{"formula": "Ag2CrO2", "sg": "P-3m1", "case": "spins parallel", "xc": "DFT (LDA)", "cell volume per atom [Å³ per atom]": 12.3}
{"formula": "Cu2GeSe3", "sg": "Cm", "experiment": "Cu2GeSe3 (Cc): volume 21.48 Å³/atom (293 K, diffraction)", "xc": "DFT (PBEsol)", "cell volume per atom [Å³ per atom]": 21.4}
{"formula": "C8H24Al2N2", "sg": "P2_1/c", "experiment": "volume 9.71 Å³/atom (293 K, diffraction)", "xc": "r2SCAN+D3(BJ)", "remark": "doubtful: two programs disagree under rVV10", "cell volume per atom [Å³ per atom]": 8.8}
{"formula": "Rb2PdH6", "sg": "Fm-3m", "case": "+0.5% biaxial strain in the (001) plane", "xc": "hybrid DFT (HSE06)", "cell volume per atom [Å³ per atom]": 17.7}